Calculated properties

Experiment gives bulk PdSeS (alloy, Pbca) a band gap of 0.65 eV. At the HSEsol level, the PdSeS(010) surface (Pca21) (t_film = 17.1 Å) shows a calculated minimum direct band gap of 0.374 eV.

According to HSE06@PBE, a sheet of SnGeSeTe (Pmc21) (1 layer) has a calculated minimum direct band gap of 1.312 eV.

According to DFT-PBE, the (100) surface of Ge2Si (C2/m) (17.8 Å film, hydrogen-capped) has a calculated minimum direct band gap of 0.850 eV.

According to HSE06@PBE, a sheet of Ge2Sb2S5 (P-3m1) (1 layer) has a calculated minimum direct band gap of 0.969 eV.

According to r²SCAN+rVV10, a sheet of InGaSe2 (Cm) (3 layers) has a calculated minimum direct band gap of 1.978 eV.

At the DFT-PBEsol level, the (100) surface of Ga2Al3P2As3 (Imm2) (8.0 Å film) shows a calculated minimum direct band gap of 1.203 eV.

In experiments on CsCl (Pm-3m), the band gap is 8.3 eV (CsCl type, mostly low-temperature values). At the HSE06@PBE level, B2 CsCl shows a calculated minimum direct band gap of 6.643 eV.

As measured, InSe (R3m) has a smallest direct gap of 1.35 eV (rhombohedral). According to HSE06@PBE, InSe (R3m) has a calculated minimum direct band gap of 0.899 eV.